Simulation summary

Q: What does DFT-r2SCAN give for a neutral vacancy on the tellurium sublattice (VTe) (site 2 of 2) in Cd3SSeTe [P3m1] (36-atom supercell, referenced to the pure elements)?
A: The ΔE_f is 2.27 eV.

Task: estimate the r²SCAN+rVV10 result for Ba2SrSi6N2O12 [P3] (remark: doubtful: it includes the strain energy of another functional's geometry).
Answer: energy of mixing ΔE_mix (reference states: Ba3Si6N2O12 and Sr3Si6N2O12, both in space group P-3) 1.986 meV/atom

Q: What does RPBE give for BST50 (BaSrTi2O6) [R3m]?
A: The theoretical energy band gap is 2.71 eV.
As measured, Ba0.5Sr0.5TiO3 (alloy, Pm-3m) has an optical gap of 3.96 eV (film).

Task: estimate the DFT (LDA) result for the (110) surface of NbP [I41md] (5.8 Å film).
Answer: theoretical energy band gap 0.00 eV
In the lab, bulk NbP (non-centrosymmetric tetragonal, I41md) shows a band gap of 0 eV (metallic, no gap).

Q: What does SevenNet-l3i5 (machine-learned potential) give for Bi substituting for Te in PbSnSTe [R3m] (1 in 7)?
A: The substitution energy E_sub is 0.98 eV.

Q: What does DFT (LDA) give for the (100) surface of orthorhombic PtSi [Pnma] (8.4 Å film)?
A: The D(E) averaged from about 0.2 eV below to about 0.2 eV above E_F is 0.356 states/eV per atom.

Q: What does DFT-PBEsol give for Li2PbTa2O7 [I4/mmm]?
A: The theoretical energy band gap is 2.20 eV.

Task: estimate the DFT-PBE result for zinc-blende gallium bismuthide(110) surface [F-43m] (4.6 Å thick layer).
Answer: ionization potential (IP) 4.39 eV

Task: estimate the DFT-r2SCAN result for the (110) surface of Li [Fm-3m] (7.6 Å film).
Answer: work function 2.95 eV
When Li (bcc, Im-3m) is measured, the work function is 2.9 eV (polycrystal, field emission).

Task: estimate the DFT-PBEsol result for fluorine on the nitrogen site (FN) (site 1 of 3) in Ti6CN5 [P-1] (on 1 of 10 sublattice sites).
Answer: substitution energy E_sub -0.04 eV

Task: estimate the DFT-r2SCAN result for SrPd2Ge2(100) surface [I4/mmm] (8.7 Å thick layer).
Answer: work function 3.84 eV

Task: estimate the DFT-HSE06 result for CdHgTe2(110) surface [Pmc21] (4.0 Å thick layer).
Answer: electron affinity 3.66 eV